LaIBr₂ (Cmc2₁), uniaxially strained by +1% along [100]
functional: r2SCAN+D3(BJ)
longest I–neighbour distance in the first coordination sphere: 3.370 Å
mean strain normal to the load axis: -0.328 %

HfS₂BrCl (P1)
functional: HISS
remark: doubtful: it includes the strain energy of another functional's geometry
HfS₂Br₂–HfS₂Cl₂ mixing energy (P-1 endmembers as reference): 2.909 meV atom⁻¹

YNi3Ga2 (Cmmm)
functional: DFT (PBEsol)
volume per atom: 14 Å³/atom
experimental value: YNi3Ga2 (P6/mmm): volume = 14.99 Å³/atom (diffraction)

SnTaAsO₆ (P312)
functional: HSE06 hybrid DFT
calculated lowest direct bandgap: 2.892 eV
direction-averaged hole mass mh (harmonic mean): 1.499 mₑ